First-principles data

HSE predicts that SrSi2-type barium disilicide has a volume of 25 Å³/atom. As measured, BaSi2 (P-3m1) has a volume of 25.20 Å³/atom (diffraction).

GGA-PBEsol predicts that trigonal BaCrV2O8 [P-3m1] has an optical reflectance for 589 nm light of 17.10 %, a RI at 589 nm of 2.371, an extinction coefficient at 589 nm of 0.276, a RI at 193 nm of 1.872 and an extinction coefficient at 193 nm of 0.951.

GGA-PBEsol predicts that B2 RhIn (+3% biaxial strain in the (001) plane, other dimensions held) has a density of states within about 0.2 eV of the Fermi energy of 0.564 states/eV per atom, an average band velocity magnitude at EF of 3.972 10⁵ m/s, a strain energy of 28.05 meV atom⁻¹ and an average in-plane stress (tensile positive) of 9.119 GPa.

DFT-LDA predicts that orthorhombic CuPbMg2O4 [Pmm2] has a density of states within about 0.2 eV of the Fermi energy of 0.272 states/eV per atom and a highest spin magnetic moment among all atomic sites of 0.000 Bohr magnetons.

PET-OMat-S (machine-learned potential) predicts that monoclinic Zn2Si2P3Sb [C2] has an enthalpy of formation of -0.2 eV/atom.

PBE0 predicts that CaPb2Se3 [I4/mmm] (on the lattice of CaPb2S3) has a calculated direct band gap of 1.765 eV.

SevenNet-l3i5+D3(BJ) (machine-learned potential) gives orthorhombic Li2ZnGeS4 [Ama2] a volume of 19 Å³/atom. Experimentally, Li2ZnGeS4 (Pc) has a volume of 19.84 Å³/atom (296 K, diffraction).

PET-OMat-S (machine-learned potential) predicts that orthorhombic SnBe3S3Se [Pmm2] (remark: without LO-TO splitting) has a top zone-centre optical mode of 592 cm^-1.